Computed values

In experiments on MgGeN2 (Pna21), the band gap is 4.28 eV (film, optical transmittance). We ran HSE06 on magnesium germanium nitride (space group I-42d, no. 122) (-2.4% biaxial strain in the (110) plane) and found that its calculated band gap is 4.1 eV.

When TiNbCu<sub>2</sub> (space group P4/mmm, no. 123) is calculated with PET-OMAD-S (machine-learned potential), the incompressibility is 148 GPa.

We ran PBEsol on ordered AlTa<sub>0.5</sub>Nb<sub>0.5</sub>O<sub>4</sub> (space group Imm2, no. 44) and found that its enthalpy of formation is -2.9 eV atom⁻¹.

When ordered CdS<sub>0.4</sub>Te<sub>0.6</sub> (space group I-4m2, no. 119) is calculated with PET-OMAD-S (machine-learned potential), the enthalpy of formation is -0.5 eV atom⁻¹.